{"formula": "ReNb3S8", "sg": "R3m, No. 160", "xc": "LDA", "remark": "doubtful: the gap is so narrow that the bands may be crossed or inverted", "theoretical band gap [eV]": 0.08}
{"formula": "MgHgSe2", "sg": "P-4m2", "case": "+3.6% biaxial strain in the (001) plane", "xc": "r2SCAN", "out-of-plane strain ε_⊥ for the (001) orientation [%]": -5.691}
{"formula": "RuZr5", "sg": "Cmmm, No. 65", "case": "on the lattice of Nb5Ru", "xc": "HSE06", "lowest optical phonon frequency at Γ (imaginary shown as negative) [cm^-1]": 35.52}
{"formula": "cadmium pyroantimonate", "sg": "C2/m, No. 12", "xc": "r2SCAN", "ε_s": 10.1}
{"formula": "Cu2AgAl3", "sg": "P4/mmm", "xc": "r²SCAN+rVV10", "remark": "doubtful", "c-axis unscreened plasma energy [eV]": 7.364, "ρλ along the c-axis [10⁻¹⁶ Ω m²]": 9.606}
{"formula": "potassium hexafluoroaurate", "sg": "R-3, No. 148", "xc": "BEEF-vdW", "volume per atom [Å³/atom]": 16.3, "lab value": "KAuF6 (R-3m): volume = 14.83 Å³/atom (diffraction)"}
{"formula": "PbCdAg2S4", "sg": "I-42m, No. 121", "xc": "HSE06", "theoretical band gap [eV]": 0.60}
{"formula": "CsRb5Au2Br4", "sg": "C2/m", "case": "-1% biaxial strain in the (001) plane", "xc": "PBEsol", "volume per atom [Å³/atom]": 40.9}